TaMoCSe2 (No. 156) / HISS / calculated energy gap: 0.00 eV
magnesium telluride (MgTe) (No. 166), -3% uniaxial strain along [11-20], other dimensions held / HSE06+D3(BJ) / calculated energy gap: 2.77 eV [experiment: unstrained MgTe (phase not stated): band gap 3.49 eV]
AgCu2PS4 (No. 31), -1.6% biaxial strain in the (001) plane / B3PW91 / calculated energy gap: 2.79 eV
Sr4Ti3O10 (No. 139), -1% biaxial strain in the (001) plane / PBEsol / calculated energy gap: 1.86 eV [experiment: Sr4Ti3O10 (I4/mmm): band gap 3.39 eV (film, 49.3 nm, in the basal plane, ellipsometry and reflectivity)]
Tl2Ga2Se3Te (No. 160) / r²SCAN+D3(BJ) / calculated energy gap: 0.28 eV
scheelite-type zirconium germanate, +0.8% biaxial strain in the (100) plane / DD-RSH-CAM / calculated energy gap: 7.16 eV
MgHfNiPd (No. 35) / r²SCAN+rVV10 / calculated energy gap: 0.00 eV
barium magnesium fluoride (BaMgF4) (No. 36) / HSE06 / calculated energy gap: 9.31 eV [experiment: optical gap 9.5 eV (absorption onset from transmission and excitation spectra)]
B20 cobalt monosilicide (No. 198) / LAK / calculated energy gap: 0.00 eV
MgYZn2Al (No. 119) / OFR2 / calculated energy gap: 0.00 eV
CsKSb2SSe3 (No. 1), -0.75% biaxial strain in the (001) plane / HSE06 / calculated energy gap: 2.27 eV
WPt4Al3 (No. 123) / HSE12+SOC / calculated energy gap: 0.00 eV
PtN2O2 (R-3m) / rev-vdW-DF2 / calculated energy gap: 1.55 eV
SrMg2Bi2 (No. 139), +2% biaxial strain in the (001) plane / MN12-SX / calculated energy gap: 0.64 eV
SrCaSSe (No. 160) / HSE06 / calculated energy gap: 3.13 eV
GaAlIn2As2PSb (No. 6) / M06-SX / calculated energy gap: 0.50 eV
MgCd4S5 (R3m), -3.6% biaxial strain in the (11-20) plane, other dimensions held / r²SCAN / calculated energy gap: 1.91 eV
ruthenium monosilicide (RuSi) (No. 14) / optB88-vdW / calculated energy gap: 0.00 eV [experiment: RuSi (P213): band gap 0.31 eV (activated resistivity)]
Ba2NiPdO6 (No. 156) / MN12-SX / calculated energy gap: 3.39 eV
Zn2ZrTiN4 (No. 10) / PBEsol / calculated energy gap: 0.72 eV
W3Al5 (No. 47) / TM / calculated energy gap: 0.00 eV
TiMoPtAl3 (No. 38) / HSEsol / calculated energy gap: 0.00 eV
Mg2Bi3As (No. 5) / SCAN / calculated energy gap: 0.29 eV
CaCu2SiS4 (No. 121), +0.8% uniaxial strain along [100] / BLYP / calculated energy gap: 1.57 eV
BaMgAuAg (No. 160) / LAK / calculated energy gap: 0.00 eV
KY2F7 (No. 65) / DD-r²SCANH+SOC / calculated energy gap: 12.21 eV
Ba2SrMgS4 (No. 65) / GW (G₀W₀@r²SCAN) / calculated energy gap: 3.71 eV
CdHgS2 (No. 122) / HSE06 / calculated energy gap: 1.22 eV
strontium dialuminate (SrAl4O7) (No. 15), +2% uniaxial strain along [010] / r²SCAN / calculated energy gap: 4.33 eV [experiment: SrAl4O7 (C2/c): optical gap 5.11 eV (powder, doped with 15% Dy3+, combustion synthesis, UV absorption)]
famatinite Cu3SbS4 (I-42m) / optB88-vdW / calculated energy gap: 0.00 eV [experiment: band gap 0.74 eV (famatinite, 298 K)]
AgScSnS4 (No. 74) / LDA / calculated energy gap: 0.00 eV
WTiZrSnS8 (No. 2) / LDA / calculated energy gap: 0.00 eV